SrMgYWO6 (Cm) (on the lattice of CaMgYWO6) was studied in vdW-DF-C09, where its calculated energy band gap equals 0.00 eV. Mg3Cu2In (P4/mmm) (+1.5% biaxial strain in the (001) plane, other dimensions held) was studied in LDA, where its calculated energy band gap equals 0.00 eV. CaRhPtO6 (P312) was studied in optB88-vdW, where its calculated energy band gap equals 0.00 eV. Within PBEsol, LaMgPtGe2 (I-4m2) is found to have a calculated energy band gap of 0.00 eV. SrCa2Se3 (Immm) was studied in HSE06, where its calculated energy band gap equals 3.02 eV. Within MGGAC, CeTeH (P63/mmc) is found to have a calculated energy band gap of 0.00 eV. When Nb3In (Pm-3n) is measured, the band gap is 0 eV (a metal, no gap). Nb3In (P4/mmm) was studied in PBEsol, where its calculated energy band gap equals 0.00 eV. Rb2NaRhI4Br2 (C2/m) (at 2 GPa) was studied in HISS, where its calculated energy band gap equals 2.28 eV.